First-principles data

PBE+D3(BJ) gives BiTe (bismuth monotelluride) (space group P$\bar{3}$m1, trigonal) (-1.5% biaxial strain parallel to (0001), zero out-of-plane strain) a ΔE vs. the undeformed cell of 5.203 meV/atom and an average in-plane stress (tensile positive) of -1.581 GPa.

HSE06@PBE gives β-Ga2O3 (space group C2/m) (+2% uniaxial strain along [010]) a calculated E$_{g}$^dir of 3.552 eV. When unstrained Ga2O3 (β, C2/m) is measured, the smallest direct gap is 4.9 eV (ARPES).

PBEsol gives A15 Mo$_{3}$Ga a cell volume per atom of 14.8 Å³ per atom. In the lab, it shows a volume of 15.11 Å³/atom (300 K, diffraction).

mBJ predicts that Sc3InAlN5 (space group Cm) has a calculated band-gap energy of 1.85 eV.

PET-MAD-S 1.6 (machine-learned potential) gives Ta$_{2}$Nb$_{2}$MoC$_{5}$ (space group R$\bar{3}$m, rhombohedral) ((0001) biaxial strain, ε = +2%) a cell volume per atom of 11.3 Å³ per atom.

r2SCAN predicts that ordered Ta$_{0.5}$Nb$_{0.5}$Ru$_{3}$ (space group P4/mmm, tetragonal) (uniaxial strain ε = +0.75% along [100]) has an average DOS within approximately ±0.2 eV of the Fermi level of 1.103 states/eV per atom and a uniaxial tensile stress (negative in compression) of 1.855 GPa.

r2SCAN gives BaCu2As2 (space group I4/mmm) a calculated band-gap energy of 0.00 eV.

HSE06@PBE predicts that TaO$_{2}$F (tantalum dioxyfluoride) (space group P4/mmm, tetragonal) has a calculated band-gap energy of 3.40 eV. When TaO2F (perovskite-type with empty A site, Pm-3m) is measured, the band gap is 4.1 eV (powder, diffuse reflectance).

PET-OMat-S+D3(BJ) (machine-learned potential) gives ordered Sc$_{0.5}$In$_{0.5}$N (space group R$\bar{3}$m, rhombohedral) ((0001) biaxial strain, ε = +0.75%) (remark: without LO-TO splitting) a highest-frequency Γ mode without LO–TO splitting of 558 1/cm.

HSE06 predicts that Rb2Pd3Te4 (space group Fddd) has a calculated E$_{g}$^dir of 1.180 eV.

LDA gives a sheet of ZrNCl (+1.5% uniaxial strain in its plane, at right angles to a shortest lattice vector) an ionisation energy of 6.96 eV.

PBE gives hcp magnesium (+2% biaxial strain parallel to (0001), zero out-of-plane strain) an average DOS within approximately ±0.2 eV of the Fermi level of 0.419 states/eV per atom, an average Fermi velocity of 10.29 10⁵ m/s, a ΔE vs. the undeformed cell of 4.896 meV/atom and an average in-plane stress (tensile positive) of 1.583 GPa.

PBEsol+D3(BJ) predicts that bromargyrite (silver bromide) has an arithmetic mean of the Voigt and Reuss shear moduli of 11.47 GPa, an aggregate Young's modulus Y (VRH) of 32.38 GPa, an elastic modulus C$_{11}$ of 99.09 GPa, an elastic modulus C$_{12}$ of 41.91 GPa and an elastic modulus C$_{44}$ of 5.54 GPa. Experiment gives AgBr (Fm-3m) a shear modulus of 8.8 GPa, a Young's modulus of 25.3 GPa, a C11 of 56.3 GPa (cubic, single crystal, 298 K), a C12 of 32.7 GPa (NaCl type, single crystal, 300 K) and a C44 of 7.2 GPa (bromyrite, single crystal, 299 K).

PET-OMat-S (machine-learned potential) predicts that FeCuBC (space group Amm2) (remark: not the ground state) has a cell volume per atom of 8.5 Å³ per atom.

PBEsol gives PtRh$_{2}$Ni$_{3}$Al$_{6}$ (space group Pmm2, orthorhombic) a longest Rh bond length in the first coordination shell of 3.052 angstrom.

non-SCC DFTB (tight binding) predicts that orthorhombic tridymite (silica) (space group C222$_{1}$, orthorhombic) (uniaxial strain ε = -2.4% along [100]) has a cell volume per atom of 13.4 Å³ per atom. When unstrained SiO2 (C2221) is measured, the volume is 15.08 Å³/atom (diffraction).

PBE gives MgSnZn2O4 (space group P-42m) (-0.8% uniaxial strain along [001]) (remark: doubtful) a directionally averaged hole effective mass (harmonic mean) of 1.694 m_e.

PBE predicts that Al2NP (space group P-4m2) (+2.4% biaxial strain in the (110) plane, other dimensions held) has a calculated band-gap energy of 0.00 eV.

PBEsol gives Bi (bismuth) (space group P4/nmm, tetragonal) (external pressure of 3 GPa) an average DOS within approximately ±0.2 eV of the Fermi level of 0.514 states/eV per atom and an average Fermi velocity of 13.77 10⁵ m/s.

PBEsol gives LiAuB2C2 (space group P-3m1) (remark: doubtful: it includes the strain energy of another functional's geometry) an E$_{form}$ of 0.07 eV/atom.

PBEsol predicts that CoPtAl (space group F$\bar{4}$3m, cubic) has a ρ of 9.831 g/cm³, a mean nearest-neighbour (NN) spacing of 2.489 angstrom, an a-axis lattice constant of 5.747 angstrom and a ⟨d$_{NN}$⟩ (Pt site, 8-fold coordination) of 2.489 angstrom.

MACE-MPA-0 (machine-learned potential) predicts that Mn$_{6}$AgNi (space group P4/mmm, tetragonal) (remark: without LO-TO splitting) has a highest-frequency Γ mode without LO–TO splitting of 239 1/cm.

PBE+D3(BJ) gives HfSSe (space group P3m1, trigonal) a ρ of 7.004 g/cm³, a mean nearest-neighbour (NN) spacing of 2.579 angstrom, an a-axis lattice constant of 3.657 angstrom, a c lattice constant of 5.926 angstrom and a ⟨d$_{NN}$⟩ (Hf site, 6-fold coordination) of 2.601 angstrom.

PBE+D3 predicts that InAlO$_{3}$ (space group R3c, rhombohedral) ((0001) biaxial strain, ε = +3%) has a directionally averaged hole effective mass (harmonic mean) of 2.822 m_e.

HSE06 predicts that Pb$_{3}$ZrTi$_{2}$O$_{9}$ (space group Cmmm, orthorhombic) (external pressure of 2.5 GPa) has a calculated band-gap energy of 3.26 eV.

LDA predicts that ordered Ge$_{0.75}$Si$_{0.25}$O$_{2}$ (space group C2/m, monoclinic) has a configurational energy (P2/m ordering taken as zero) of -2.362 meV/atom.

PET-OMat-S (machine-learned potential) gives Fe$_{3}$PtNi (space group P4mm, tetragonal) a cell volume per atom of 12.5 Å³ per atom.

PBE predicts that ordered InP$_{0.4}$As$_{0.6}$ (space group Imm2, orthorhombic) ((010) biaxial strain, ε = +2%) has a lowest optical phonon frequency at Γ (imaginary shown as negative) of 44.59 1/cm.

r2SCAN gives SrCo$_{2}$As$_{2}$ (space group I4/mmm, tetragonal) a ρ of 6.517 g/cm³, a mean nearest-neighbour (NN) spacing of 2.503 angstrom, an a-axis lattice constant of 3.991 angstrom, a c lattice constant of 11.37 angstrom and a ⟨d$_{NN}$⟩ (Sr site, 20-fold coordination) of 3.502 angstrom. Experiment gives it a = 3.955 Å (single crystal, single-crystal XRD).

PBE predicts that Pd$_{6}$GeSi$_{2}$ (space group P$\bar{6}$, hexagonal) has an E$_{form}$ of -0.64 eV/atom.

WC gives Bi$_{4}$O$_{4}$SeTe (space group C2/m, monoclinic) (remark: doubtful: it includes the strain energy of another functional's geometry) an E$_{form}$ of -0.96 eV/atom.

revTPSS gives LaAlSi (space group I4$_{1}$md, tetragonal) (at the lattice parameters of LaAlGe) a calculated band-gap energy of 0.00 eV.